DFT results

HSE06 hybrid DFT predicts that monoclinic HfMo2O8 in C2/c (under biaxial strain of -1% in the (001) plane) has a calculated E_gap of 4.5 eV.
As measured, unstrained TaCo3 (Pm-3m) has a volume of 12.36 Å³/atom (diffraction). rev-vdW-DF2 predicts that L12 TaCo3 (under biaxial strain of +0.75% in the (001) plane) has a volume per atom of 12 A^3/atom.
AM05 predicts that BeMgCd2Te3Se in Cm has a volume per atom of 29 A^3/atom.
r2SCAN meta-GGA gives ordered Ge0.25Si0.75 in R-3 (under biaxial strain of +1% in the (0001) plane) a ΔE vs. the undeformed cell of 2.201 meV per atom and a mean in-plane stress σ_∥ (positive = tensile) of 1.863 GPa.
HSE06 hybrid DFT gives Ta8Ga in I4/mmm a calculated E_gap of 0.0 eV.
evGW0@r2SCAN gives Te2As2S in R-3m (at p = 1 GPa) a calculated E_gap of 0.8 eV.
B3PW91 predicts that Cs2AgSbCl6 double perovskite in Fm-3m has a calculated E_gap of 2.6 eV.
DFT (PBEsol) gives BaCaY4O8 in F-43m a hole conductivity effective mass (directional harmonic mean) of 1.737 m_e, a VRH shear modulus G of 39.34 GPa, a Hill-averaged Young's modulus of 106.0 GPa, a maximum zone-centre phonon frequency ω_max of the modelled cell of 571.4 cm^-1, a ΔH_mix relative to BaY2O4 (Fd-3m) and CaY2O4 (Fd-3m) of 9.900 meV per atom and a VRH Poisson's ratio of 0.347.
HSE06 hybrid DFT predicts that LiRhPdZn in F-43m has a lowest Γ-point phonon frequency excluding acoustic modes (imaginary reported as negative) of 164.3 cm^-1.
Experimentally, unstrained NbRu3 (phase not stated) has a band gap of 0 eV (a metal, no gap). HSE06 hybrid DFT gives L12 NbRu3 (under biaxial strain of -2.4% in the (111) plane) a calculated E_gap of 0.0 eV.
DFT (PBEsol) predicts that Mo5Ru3 in Cmmm has a formation energy of 0.2 eV atom⁻¹.
HSE06+D3(BJ) predicts that HfSeTe in P3m1 (+3.6% [11-20] uniaxial strain) has a density of states N(E) averaged over approximately E_F ± 0.2 eV of 0.132 states/eV per atom, a ΔE vs. the undeformed cell of 9.197 meV per atom and a uniaxial stress σ (positive in tension) of 3.266 GPa.
HSE06 hybrid DFT predicts that Cs2HgGeCl6 in Fm-3m (remark: without LO-TO splitting) has a highest phonon wavenumber at q = 0 (without LO–TO splitting) of 243 cm^-1.
HSE06 hybrid DFT gives Sr3Ga2SnSi in Imm2 a lowest Γ-point phonon frequency excluding acoustic modes (imaginary reported as negative) of 58.04 cm^-1.
SevenNet-0 (machine-learned potential) gives LiCa4P3N6 in Im-3m a volume per atom of 14 A^3/atom.
MACE-MPA-0 (machine-learned potential) gives MgTi4AlC2 in P-6m2 a formation energy of -0.6 eV atom⁻¹.
r2SCAN meta-GGA gives CaAg3Ga2 in Cmmm (under biaxial strain of +2% in the (001) plane) (remark: without LO-TO splitting) a highest phonon wavenumber at q = 0 (without LO–TO splitting) of 205 cm^-1.
r2SCAN meta-GGA predicts that In3AlAs2Sb2 in Pmm2 (+3% [010] uniaxial strain) has a maximum distance from Sb to its first-shell neighbors of 2.811 Å and a ⟨ε_⊥⟩ of -0.829 %.
PBEsol+U gives WNbO4 in Imm2 a density of states N(E) averaged over approximately E_F ± 0.2 eV of 0.360 states/eV per atom.
GFN1-xTB (tight binding) predicts that B2NP in P3m1 has a lowest Γ-point phonon frequency excluding acoustic modes (imaginary reported as negative) of 267.0 cm^-1.
HSEsol predicts that RuZn2Al6 in P-62m has a density of states N(E) averaged over approximately E_F ± 0.2 eV of 0.326 states/eV per atom.
SevenNet-l3i5 (machine-learned potential) gives ordered Cd0.8Hg0.2S in I-4m2 a formation energy of -0.5 eV atom⁻¹.
r2SCAN+D3(BJ) gives I8BrCl3 in P1 (under biaxial strain of -2.25% in the (100) plane) a maximum distance from I to its first-shell neighbors of 3.651 Å and an out-of-plane strain normal to (100) of 1.820 %.
r2SCAN+D3(BJ) predicts that SiN in Pnnm has a static relative permittivity of 8.
r2SCAN meta-GGA predicts that Sc2InAl2N5 in C2/m (under biaxial strain of -1% in the (001) plane) has a lowest Γ-point phonon frequency excluding acoustic modes (imaginary reported as negative) of 171.0 cm^-1, a relative permittivity ε_r (electronic contribution, averaged over directions) of 7.006 and a n_∞ (orientational average) of 2.647.
r2SCAN+SOC predicts that CaPdLiZn in R3m has a formation energy of -0.4 eV atom⁻¹.
r2SCAN meta-GGA gives BaAgZn2Ga in Imm2 (at p = 2 GPa) an a of 4.634 Å, a b-axis length of 4.700 Å, a unit-cell parameter c of 10.02 Å, a mass density of 6.783 g/cm³ and a mean nearest-neighbour distance of 2.749 Å.
HSE06 hybrid DFT predicts that HfMo2N2 in Immm (in the unit cell of HfTi2N2) has a density of states N(E) averaged over approximately E_F ± 0.2 eV of 0.302 states/eV per atom.
EAM (force field) gives NiPt2Au9 in C2/m a lowest Γ-point phonon frequency excluding acoustic modes (imaginary reported as negative) of 36.69 cm^-1.
DFT (PBEsol) gives K2NaLiZn2O4 in Cm a static relative permittivity of 11.
r2SCAN+rVV10 gives CaPd2PGe in I4mm a density of states N(E) averaged over approximately E_F ± 0.2 eV of 0.438 states/eV per atom.
DFT (PBEsol) gives Sn4SSe2Te in P4mm a formation energy of -0.4 eV atom⁻¹.